Ga2PAs (P3m1, no. 156), P3m1 order with 33% unlike pairs by PBE0@PBE → calculated band-gap energy 2.51 eV; vs measured: Ga2PAs (alloy, F-43m): band gap = 2.0 eV (300 K)
CoNiGe2 (P21, no. 4), on the lattice of CoPdGe2 by PBE → calculated band-gap energy 0.00 eV
HfZr2TiS8 (P-4m2) by PBE → calculated band-gap energy 0.36 eV
Ni2AsSb (P-6m2), at 2 GPa by SCAN → calculated band-gap energy 0.00 eV
SiO2 (P6222) by PBE → calculated band-gap energy 5.56 eV; vs measured: SiO2 (amorphous): band gap = 8.9 eV (approximate)
double perovskite Cs2CuBiCl6, at 2 GPa by PBE → calculated band-gap energy 0.91 eV
Mg2GeSiO6 (R3, no. 146) by LDA → calculated band-gap energy 4.63 eV
TiSn2SiO8 (P3m1) by PBE+U → calculated band-gap energy 3.06 eV
HfTiO4 (hafnium titanate) (Pc, no. 7), -1.6% biaxial strain in the (001) plane by PBE → calculated band-gap energy 3.05 eV; vs measured: HfTiO4 (orthorhombic, Pbcn): optical gap = 3.42 eV (film, annealed, indirect allowed transition, XPS Hf:Ti 0.38:0.62, optical absorption)
GaAlN2 (P3m1, no. 156), -2% biaxial strain in the (0001) plane by PBEsol+D3(BJ) → calculated band-gap energy 2.92 eV
α-tin(II) selenide, +1.5% uniaxial strain along [010] by GW (G₀W₀@PBE) → calculated band-gap energy 0.86 eV; vs measured: unstrained SnSe (Pnma): band gap = 0.9 eV (indirect)
K2Hg2BiSb (P-6m2, no. 187) by PBE → calculated band-gap energy 0.00 eV
Cs4Au6S5 (P31m, no. 157) by PBEsol → calculated band-gap energy 2.19 eV
SrFeCO2 (P4/mmm, no. 123), -1.5% uniaxial strain along [001] by revTPSS → calculated band-gap energy 0.00 eV
CdZnSe2 (R3m, no. 160), +1% biaxial strain in the (0001) plane by GLLB-SC → calculated band-gap energy 1.58 eV; vs measured: unstrained CdZnSe2 (alloy, F-43m): band gap = 2.1 eV (experimental value quoted from Adachi's 2009 compilation)
Mn2HgTe3 (I-4m2), spins alternating (110) planes by HSEsol → calculated band-gap energy 1.89 eV